DFT results

crystal; space group; observed; method; result
ErFeO₃; Pnma, #62; a = 5.252, b = 5.576, c = 7.579 Å (orthorhombic distorted perovskite, Pbnm setting, diffraction, on the paper's own axes); BLYP; "a-axis length 5.823 Å; b-axis length 7.530 Å; unit-cell parameter c 5.273 Å"
α-Ta₅Si₃; -; a = 6.516 Å (T2, tetragonal); OFR2; "a-axis length 6.505 Å; unit-cell parameter c 11.814 Å"
CuMnO2; C2/m; a = 5.592, b = 2.883, c = 5.892 Å (on the paper's own axes); r²SCAN; "a-axis length 5.588 Å; b-axis length 2.880 Å; unit-cell parameter c 5.892 Å; lattice angle β 104.00 °"
cristobalite-type BPO₄; I4̄, #82; a = 4.345, c = 6.641 Å (low-cristobalite type, 298 K, powder XRD); r2SCAN0; "a-axis length 4.338 Å; unit-cell parameter c 6.632 Å"
A15 Mo₃Ga; -; a = 4.945 Å (300 K, diffraction); GGA-PBEsol; a-axis length 4.914 Å
bcc V; -; a = 3.02 Å (cubic); MS2; a-axis length 2.977 Å
LaAgSb₂; P4/nmm, #129; a = 4.391, c = 10.848 Å (tetragonal ZrCuSi2-type, powder XRD); MS2; "a-axis length 4.390 Å; unit-cell parameter c 10.743 Å"
TiAu₂; I4/mmm, #139; a = 3.419, c = 8.514 Å (C11b); PBE+D3; "a-axis length 3.414 Å; unit-cell parameter c 8.508 Å"
D03 Fe3Ga; Fm-3m; a = 5.812 Å; RPBE; a-axis length 5.833 Å
Zn₂Mo₃O₈; P6₃mc, #186; a = 5.775, c = 9.915 Å (hexagonal); BLYP; "a-axis length 5.881 Å; unit-cell parameter c 10.160 Å"
scheelite LiLuF₄; -; a = 5.13, c = 10.55 Å; optB88-vdW; "a-axis length 5.140 Å; unit-cell parameter c 10.600 Å"
LaV₂Al₂₀; Fd3̄m, #227; a = 14.622 Å (diffraction); optB86b-vdW; a-axis length 14.557 Å
alunite (KAl₃(SO₄)₂(OH)₆); -; a = 6.98 Å (alunite, typical value, approximate); optB88-vdW; "a-axis length 7.026 Å; unit-cell parameter c 17.183 Å"
HgIn₂S₄; Fd3̄m, #227; a = 10.812 Å (spinel); r²SCAN; a-axis length 10.951 Å
EuCd₂P₂; P3̄m1, #164; a = 4.325, c = 7.177 Å (trigonal CaAl2Si2-type, 298 K, XRD); HSE; "a-axis length 4.344 Å; unit-cell parameter c 7.202 Å"
diaoyudaoite (NaAl₁₁O₁₇); -; a = 5.594, c = 22.53 Å (β-alumina); vdW-DF3-opt2; "a-axis length 5.625 Å; unit-cell parameter c 22.680 Å"